r²SCAN run on Cd2 Se3 Zn1(11-20) slab [P3m1], 4.2-Å-thick slab finished: calculated direct band gap = 2.438 eV [measured: bulk Cd2 Se3 Zn1 (alloy, P63mc): band gap = 1.99 eV (295 K, photoluminescence)]
GGA-PBEsol run on BaTa2O6 [C2/m], W substituting for Ta, 1 in 12 finished: substitution energy = 3.6 eV
PET-OMat-S (machine-learned potential) run on orthorhombic tungsten diphosphide, Se replacing W (SeW), 1 in every 12 substituted finished: substitution energy = 3.6 eV
r²SCAN run on Fr1 I4 Tl3 [Cmmm], Pb replacing Tl (PbTl) (site 1 of 2), 1 in every 12 substituted finished: cell length a = 10.39 angstrom, length of lattice vector b = 14.56 angstrom, unit-cell edge length c = 5.068 angstrom, mean dopant-site bond length (CN = 6) = 3.304 angstrom, volume change per atom = -0.776 %
vdW-DF-cx run on YTiNO2 [I212121], neutral O interstitial, 40-atom cell, from the pure elements (remark: doubtful: it includes the strain energy of another functional's geometry) finished: energy of formation = 0.6 eV
N12 run on Ge1 Nb3 Ru3 Si2 [P-62m] finished: formation energy per atom = -0.7 eV atom⁻¹
r²SCAN+rVV10 run on P1 S2 Sc4 Si1(100) slab [I-4m2], 13.1-Å-thick slab (remark: doubtful: it includes the strain energy of another functional's geometry) finished: γ_surf = 0.9 J/m2
HSE run on As1 P1 Pd6 Pt2 [Cm] (remark: doubtful: it includes the strain energy of another functional's geometry) finished: formation energy per atom = -0.5 eV atom⁻¹
mTASK run on MgZn3O4 [C2/m], (100) surface, 11.0 Å film finished: ionization potential (IP) = 5.5 eV
GGA-PBEsol run on D03-ordered triiron aluminide, Au replacing Fe (AuFe) (next to 8 Fe), 1 in every 24 substituted (remark: doubtful) finished: net spin magnetic moment per cell = 44.27 μ_B
WC run on SrScSn [P4/nmm], (100) surface, 7.2 Å film finished: DOS near EF (about ±0.2 eV) = 1.484 states/eV per atom
r²SCAN run on Fe1 Ni2(001) slab [I4_1/amd], 10.5-Å-thick slab finished: net magnetic moment μ = 1.5 μB per atom
optPBE-vdW run on Nb3Hf2VGeSi2 [Amm2] finished: DOS near EF (about ±0.4 eV) = 0.672 states/eV per atom
r²SCAN+D3(BJ) run on Nb1 S10 Sn2 V2 [P-3m1], Sb replacing Sn (Sb(Sn)), 1 in every 6 substituted finished: DOS near EF (about ±0.4 eV) = 0.444 states/eV per atom, DOS spin polarization near EF = 62.06 %, net spin magnetic moment per cell = 7.55 μ_B, maximum spin magnetic moment on a single atom = 1.309 μ_B
HSE run on Cu1 Ge2 P3 [Cc], Bi replacing Ge (BiGe) (site 1 of 2), 1 in every 12 substituted finished: calculated widest gap in the density of states around EF = 0.211 eV, calculated energy gap between occupied and unoccupied states = 0.000 eV [measured: undoped Cu1 Ge2 P3 (phase not stated): band gap = 0.9 eV (298 K)]
rVV10 run on ordered Hf0.75Ti0.25Te2 [R-3m] finished: formation energy per atom = -0.7 eV atom⁻¹